{"formula": "monoclinic PdNi3Pt2Si2", "sg": "Pm, no. 6", "xc": "PET-OMat-S (machine-learned potential)", "shear modulus (Hill average) [GPa]": 49.25, "Young's modulus (Hill average) [GPa]": 136.1}
{"formula": "orthorhombic SnGeSi2O8", "sg": "Amm2, no. 38", "xc": "SevenNet-0 (machine-learned potential)", "shear modulus (Hill average) [GPa]": 126.0, "Young's modulus (Hill average) [GPa]": 321.6, "highest zone-centre vibration of the computed cell [cm⁻¹]": 904.1, "energy relative to the Pmmm order [meV/atom]": -7.856}
{"formula": "rhombohedral La5YO9", "sg": "R3, no. 146", "xc": "SevenNet-0 (machine-learned potential)", "shear modulus (Hill average) [GPa]": 27.97, "Young's modulus (Hill average) [GPa]": 77.43, "elastic constant C11 [GPa]": 182.4, "elastic constant C12 [GPa]": 117.7, "elastic constant C13 [GPa]": 77.97, "elastic constant C33 [GPa]": 127.2}
{"formula": "trigonal RuCoRh", "sg": "P3m1, no. 156", "xc": "MACE-MPA-0 (machine-learned potential)", "shear modulus (Hill average) [GPa]": 145.2, "Young's modulus (Hill average) [GPa]": 368.4, "elastic constant C11 [GPa]": 504.0, "elastic constant C12 [GPa]": 179.2, "elastic constant C13 [GPa]": 138.1, "elastic constant C33 [GPa]": 475.4}
{"formula": "Fe2Co4InSi", "sg": "R-3m", "xc": "PET-OMat-S (machine-learned potential)", "shear modulus (Hill average) [GPa]": 67.89, "Young's modulus (Hill average) [GPa]": 181.0, "elastic constant C11 [GPa]": 302.1, "elastic constant C12 [GPa]": 122.6, "elastic constant C13 [GPa]": 126.8, "elastic constant C33 [GPa]": 269.8}
{"formula": "Zr5SiN8", "sg": "I-4", "xc": "PET-OMat-S (machine-learned potential)", "shear modulus (Hill average) [GPa]": 31.35, "Young's modulus (Hill average) [GPa]": 85.94, "elastic constant C11 [GPa]": 147.7, "elastic constant C12 [GPa]": 131.7, "elastic constant C13 [GPa]": 62.53, "elastic constant C33 [GPa]": 190.4}
{"formula": "orthorhombic FeCoNi", "sg": "Amm2, no. 38", "xc": "MACE-MPA-0 (machine-learned potential)", "shear modulus (Hill average) [GPa]": 71.86, "Young's modulus (Hill average) [GPa]": 189.9, "Poisson's ratio (Hill average)": 0.321, "longitudinal speed of sound in a polycrystal [km/s]": 5.684, "transverse speed of sound in a polycrystal [km/s]": 2.918, "elastic Debye temperature [K]": 432.6, "lab value": "FeCoNi (alloy, Fm-3m): shear modulus 65 GPa (isotropic average from single-crystal sound velocities), Poisson's ratio 0.34 (isotropic average from single-crystal sound velocities); FeCoNi (fcc, Fm-3m): Young's modulus 162.3 GPa (tensile test)"}
{"formula": "hexagonal GaAs (gallium arsenide)", "sg": "P6_3/mmc, no. 194", "xc": "CHGNet 0.3.0 (machine-learned potential)", "shear modulus (Hill average) [GPa]": 5.85, "Young's modulus (Hill average) [GPa]": 16.74, "energy relative to the zinc blende structure [meV/atom]": 204.6, "Poisson's ratio (Hill average)": 0.431, "longitudinal speed of sound in a polycrystal [km/s]": 2.862, "transverse speed of sound in a polycrystal [km/s]": 0.995, "lab value": "GaAs (F-43m): Young's modulus 118 GPa, longitudinal speed of sound 5150 m/s, transverse speed of sound 3.35 km/s (single crystal, 300 K, piezoelectrically active shear mode); GaAs (phase not stated): shear modulus 46.6 GPa (isotropic average); GaAs (sphalerite, F-43m): Poisson's ratio 0.29"}